Simulation summary

When CdMg$_2$O$_3$ (cadmium magnesium oxide) in P3m1, #156 is calculated with DFT (PBE), the formation energy is -2.02 eV/atom.
When Sr2TiRuO6 in P4/mmm (at 4.5 GPa) is calculated with PET-OMat-S (machine-learned potential), the mean atomic volume is 12.0 Å³ per atom.
We ran PET-MAD-S 1.6 (machine-learned potential) on ordered AgCl$_{0.5}$Br$_{0.5}$ in P4/mmm, #123 and found that its mean atomic volume is 22.9 Å³ per atom.
We ran DFT (PBEsol) on ZrPdCo2Si4 in Pm (at 8 GPa) and found that its mean atomic volume is 12.9 Å³ per atom.
We ran PBE0@PBE on BeZnO$_2$ (beryllium zinc oxide) in P3m1, #156 (+1.5% equibiaxial strain in (0001), other strain components zero) and found that its calculated energy band gap is 4.68 eV.
We ran DFT (PBEsol) on bcc vanadium metal (+1.5% equibiaxial strain in (110), other strain components zero) and found that its calculated energy band gap is 0.00 eV. Experiment gives unstrained V (Im-3m) a band gap of 0 eV (a metal, no gap).
When InGaMgO4 in R3m is calculated with PET-OMat-S (machine-learned potential), the mean atomic volume is 12.1 Å³ per atom.
When the Ti-Ta-Ru-Al compound TiTaRuAl in Pmmm, #47 is calculated with r2SCAN meta-GGA (remark: doubtful: it includes the strain energy of another functional's geometry), the formation energy is -0.39 eV/atom.
We ran DFT (PBE) on SnO$_2$ (tin(IV) oxide) in P6$_2$22, #180 and found that its a is 6.032 Å, its c is 6.651 Å, its calculated density is 3.583 g/cc and its average nearest-neighbor distance is 1.951 Å. Experiment gives SnO2 (P42/mnm) a density of 6.95 g/cm³ (298 K).
We ran DFT (PBEsol) on ordered Cd$_{0.5}$Hg$_{0.5}$Te in P$\bar{4}$m2, #115 (+2% strain along [100], no Poisson relaxation) and found that its average nearest-neighbor distance is 2.832 Å, its d$_{min}$(Hg–first shell) is 2.837 Å and its largest Hg–ligand distance in the first coordination shell is 2.844 Å.
When rock-salt AgCl in Fm-3m is calculated with CHGNet 0.3.0 (machine-learned potential) (remark: without LO-TO splitting), the top zone-centre optical mode is 95 cm-1. Measurements on AgCl (Fm-3m) find a highest zone-centre phonon of 119 cm⁻¹ (25 K, far-infrared reflection).
We ran PET-OMat-S (machine-learned potential) on the Lu-W-Sn compound LuW$_6$Sn$_6$ in P6/mmm, #191 and found that its wavenumber of the lowest-lying optical phonon at the Brillouin zone centre (negative if imaginary) is 42.62 cm-1.
We ran PBE+U on EuB$_2$ZrO$_6$ in R$\bar{3}$c, #167 and found that its mean atomic volume is 12.6 Å³ per atom.
We ran PBE+U on Zn4TeSe3 in R3m and found that its mean atomic volume is 24.7 Å³ per atom.
We ran r2SCAN meta-GGA on Na2YV5O15 in Cmmm and found that its highest spin moment of any atom is 0.000 Bohr magnetons.
We ran DFT-LDA on ordered Ga$_{0.5}$Al$_{0.5}$Sb in Cm, #8 ([001] axis strained uniaxially by +0.8%) (remark: doubtful: the gap is so narrow that the bands may be inverted) and found that its directionally averaged hole effective mass (harmonic mean) is 0.115 m_e.
When an ultrathin sheet of CdF$_2$ (cadmium difluoride) (+0.8% uniaxial strain along the shortest lattice vector) is calculated with DFT (PBE) (remark: without LO-TO splitting), the top zone-centre optical mode is 305 cm-1.
When SnPtS4 in C2/m (+2% biaxial strain in the (100) plane, other dimensions held) is calculated with PBE0@PBE, the calculated minimum direct band gap is 2.573 eV.
When CsC8 in Fddd is calculated with RPBE, the mean atomic volume is 14.9 Å³ per atom.
When TiTaC (titanium tantalum carbide) in Imma, #74 ((001) in-plane biaxial strain of +2.25%) is calculated with PET-OMAD-S (machine-learned potential), the strain energy is 3.041 meV per atom and the average in-plane stress (σ$_{xx}$ + σ$_{yy}$)/2 (tensile > 0) is 1.557 GPa.
We ran r2SCAN0 on 1T-hafnium(IV) selenide in P$\bar{3}$m1, #164 and found that its calculated energy band gap is 1.80 eV. Experimentally, HfSe2 (P-3m1) has a band gap of 1.1 eV.
When ordered Cs$_{0.5}$Li$_{0.5}$TaO$_3$ in R3m, #160 is calculated with DFT (PBE), the calculated minimum direct band gap is 2.738 eV.
When TaNb$_4$CN$_4$ in Amm2, #38 (under 8 GPa pressure) is calculated with r2SCAN meta-GGA, the mean density of states in a window of roughly ±0.2 eV centred on E$_F$ is 0.300 states/eV per atom.
When Ga2AlSb3 in Imm2 (at 6 GPa) is calculated with PET-MAD-S 1.6+D3(BJ) (machine-learned potential), the mean atomic volume is 26.1 Å³ per atom.